Benchmark for Eu3Sb4S9 (Pnma)

Volume: calculated: PBE+D3 23.26 Å³/atom; r²SCANh 24.76 Å³/atom; r²SCAN0 24.83 Å³/atom; DFT (LDA) 22.3 Å³/atom; DFT-HSE06 25 Å³/atom; DFT-PBEsol 23.07 Å³/atom; HSEsol 23.75 Å³/atom; DFT-PBE 24.93 Å³/atom; revPBE+D3 22.74 Å³/atom; r²SCAN+rVV10 23.97 Å³/atom; PBE0 24.98 Å³/atom; HSE06+D3 23.04 Å³/atom; DFT-r2SCAN 24.62 Å³/atom; r²SCAN+D3 23.9 Å³/atom | experiment: 24.77 Å³/atom (diffraction)